First-principles data

[DFT-r2SCAN] strontium gallate in Fd-3m: total (electronic + ionic) dielectric constant = 12.4; vs measured: SrGa2O4 (P21/c): static permittivity = 9.2 (ceramic, microwave frequency, sintered at 1275 C)
[DFT-HSE06] Si2Ge3C in Imm2, shear strain of +2.25% between the [010] and [100] directions (remark: doubtful): calculated VBM–CBM gap = 0.25 eV
[DFT-r2SCAN] FeIr2Rh in I-4m2: lowest Γ-point phonon frequency excluding acoustic modes (imaginary reported as negative) = 131.2 cm⁻¹
[DFT-r2SCAN] In2Al3As3P2 in R3m (remark: without LO-TO splitting): highest optical phonon frequency at Γ = 450 cm⁻¹
[DFT-HSE06] aluminum antimonide in P63/mmc: volume = 23.1 A^3/atom; vs measured: AlSb (F-43m): volume = 28.86 Å³/atom (diffraction)
[DFT-PBEsol] marcasite-type ruthenium dinitride, at 9 GPa (remark: without LO-TO splitting): highest optical phonon frequency at Γ = 1040 cm⁻¹
[HSE06+D3] cinnabar-type mercuric oxide, +0.8% [0001] uniaxial strain (remark: without LO-TO splitting): highest optical phonon frequency at Γ = 631 cm⁻¹
[rVV10] Ta2NbVS8 in Pmm2 (remark: without LO-TO splitting): highest optical phonon frequency at Γ = 382 cm⁻¹
[vdW-DF3-opt2] BeZn3SeS3 in Pmm2: formation energy = -0.90 eV/atom
[r²SCAN+D3(BJ)] Mg4ZnCdO6 in C2/m: average electron effective mass = 0.31 m0
[HSE06+D3(BJ)] WV3S8 in P-6m2 (remark: without LO-TO splitting): highest optical phonon frequency at Γ = 491 cm⁻¹
[DD-PBE0] Cd2Zn3S2Se3 in Imm2, -2.25% strain along [010], no Poisson relaxation: calculated direct band gap = 2.159 eV
[DFT-PBEsol] Cs4Ca2Te3S in Cm: volume = 45.2 A^3/atom
[DFT-r2SCAN] BaMgO2 in P4/nmm: average electron effective mass = 0.52 m0
[MACE-MPA-0+D3(BJ) (machine-learned potential)] AlSeCl7 in P1, at 2 GPa: volume = 24.2 A^3/atom; vs measured: AlSeCl7 (P1) at ambient pressure: volume = 28.02 Å³/atom (diffraction)
[DFT-PBEsol] TiTaNb2W4 in C2/m: formation energy = -0.04 eV/atom
[DFT-r2SCAN] LaScCN2O2 in P3m1 (remark: without LO-TO splitting): highest optical phonon frequency at Γ = 2142 cm⁻¹
[SCAN] TaRuCu2 in I4/mmm: formation energy = -0.12 eV/atom
[PET-OMat-S (machine-learned potential)] NbNiGe in I4/mmm: lowest Γ-point phonon frequency excluding acoustic modes (imaginary reported as negative) = 117.2 cm⁻¹
[DFT-r2SCAN] ordered Sn0.25Si0.25Ge0.5 in Pmm2: a-axis length = 4.114 Å, unit-cell edge length b = 4.133 Å, c lattice constant = 5.860 Å, D_calc = 4.867 g/cm^3, mean distance to the closest neighbouring atom = 2.492 Å, distance from silicon to the closest atom in its first coordination shell = 2.451 Å
[DFT-PBEsol] A15 V3Ir, -3% [001] uniaxial strain (remark: without LO-TO splitting): highest optical phonon frequency at Γ = 355 cm⁻¹
[PBEsol+D3(BJ)] K5PS in P4/mmm: average electron effective mass = 0.23 m0
[GW (G0W0 from PBE)] Ga2IClBr4 in P1: calculated VBM–CBM gap = 3.61 eV
[DFT-HSE06] SrAgPt2Sn in I-4m2, cell parameters taken from SrMgPt2Sn: density of states N(E) averaged over approximately E_F ± 0.2 eV = 0.389 states/eV per atom
[PET-OMat-S (machine-learned potential)] RuSn2 in I4/mcm, (100)-plane biaxial strain: -0.8% (remark: without LO-TO splitting): highest optical phonon frequency at Γ = 221 cm⁻¹
[DFT-HSE06] TiIrRuAl6 in P4mm: density of states N(E) averaged over approximately E_F ± 0.2 eV = 0.251 states/eV per atom
[vdW-DF3-opt2] ordered Hg0.75Zn0.25Se in R3m: formation energy = -0.24 eV/atom
[DFT-PBEsol] Ti3ReNi2 in P4/mmm, +3% [100] uniaxial strain: density of states N(E) averaged over approximately E_F ± 0.2 eV = 1.086 states/eV per atom, energy difference ΔE with respect to the unstrained lattice = 6.571 meV atom⁻¹, axial stress under uniaxial loading (tensile positive) = 5.015 GPa
[DFT (LDA)] Cu2GaAlOSe3 in P1, cell parameters taken from Cu2InAlOSe3: calculated VBM–CBM gap = 0.25 eV
[DFT-PBEsol] HfTiMnCo in P4mm: volume = 13.8 A^3/atom
[DFT-r2SCAN] CdCuZn2 in P4/mmm, cell parameters taken from AgCuZn2: density of states N(E) averaged over approximately E_F ± 0.2 eV = 0.157 states/eV per atom, ħω_p (directional average) = 8.413 eV, Drude ħω_p (ab-plane component) = 8.770 eV, ħω_p,c = 7.650 eV, orientationally averaged ρλ figure of merit = 10.91 10⁻¹⁶ Ω m², basal-plane ρλ = 10.14 10⁻¹⁶ Ω m²
[DFT-r2SCAN] ordered GaP0.5As0.5 in P3m1: lowest Γ-point phonon frequency excluding acoustic modes (imaginary reported as negative) = 70.99 cm⁻¹, lattice thermal conductivity at 300 K, averaged over x, y and z = 41.70 W m⁻¹ K⁻¹, κ_ph(300 K) perpendicular to the c axis = 44.07 W m⁻¹ K⁻¹, lattice thermal conductivity parallel to c (300 K) = 36.97 W m⁻¹ K⁻¹, Tr(κ_L)/3 at 300 K with zero isotopic mass variance = 43.00 W m⁻¹ K⁻¹; vs measured: GaP0.5As0.5 (alloy, F-43m): thermal conductivity = 0.14 W/(cm K) (polycrystal, 273 K, Te-, Se- or Si-doped, n = 2-4e18 cm-3)